Computed values

CaMo3P in R-3m | DFT (r2SCAN) | crystallographic density D_x 6.31 g/cm³ | signed distance to the hull of all other phases (positive above) 126 meV per atom | E_coh 4.89 eV/atom | N(E_F) 0.53 per eV per atom
NiMo2O6 in Pbcn | r²SCAN+U | ΔE_f -1.78 eV/atom
MgAl2O4 in I-42m, (110) surface | DFT (r2SCAN) | specific surface energy 1.16 J m-2 [lab value: MgAl2O4 (spinel, Fd-3m): mean surface energy = 1.8 J/m² (surface enthalpy, derived indirectly, oxide melt solution calorimetry)]
MnFeO3 in C2/m | r²SCAN+U | calculated E_g 1.28 eV
Zn2ZrTiTe6 in Pm | r²SCAN+rVV10 | atomic volume 28.5 Å3/atom
CuNi2O3 in Ama2 | hybrid DFT (HSE06) | total magnetic moment per atom 0.00 μB per atom
AgNOF4 in I4/m | DFT (r2SCAN) | ΔE_f -0.93 eV/atom
Ta2MoFe6 in R-3m | DFT (PBEsol) (remark: the magnetic order is undecided) | total magnetic moment per atom 0.17 μB per atom
YNiRuIrPdZn in P3m1 | DFT (r2SCAN) (remark: the magnetic order is undecided) | total magnetic moment per atom 0.01 μB per atom
AlMo3N5 in Cmc21 | DFT (r2SCAN) | largest site-resolved magnetic moment 0.75 Bohr magnetons | magnetization 0.00 T | energy by which FM order is favored over the best competing order -52 meV per magnetic atom
SrRu2S5 in C2/m | DFT (r2SCAN) | crystallographic density D_x 4.51 g/cm³ | signed distance to the hull of all other phases (positive above) 354 meV per atom | E_coh 4.43 eV/atom | N(E_F) 0.31 per eV per atom
ZnFe2Te4 in I-4 | r²SCAN+rVV10 | atomic volume 29.0 Å3/atom
Na2FeAlMo2O10 in P1 | r²SCAN+U | ΔE_f -2.17 eV/atom
magnesium metagermanate in C2/m | DFT (r2SCAN) | atomic volume 10.2 Å3/atom [lab value: MgGeO3 (C2/c): volume = 10.88 Å³/atom (293 K, diffraction)]
Mg2CdSeS2 in Cmc21 | r²SCAN+rVV10 | modulus of rigidity 18 GPa | Young's modulus 48 GPa
LaTaCuSi in Cmmm | DFT (r2SCAN) | crystallographic density D_x 8.38 g/cm³ | signed distance to the hull of all other phases (positive above) 92 meV per atom | E_coh 5.55 eV/atom | N(E_F) 0.64 per eV per atom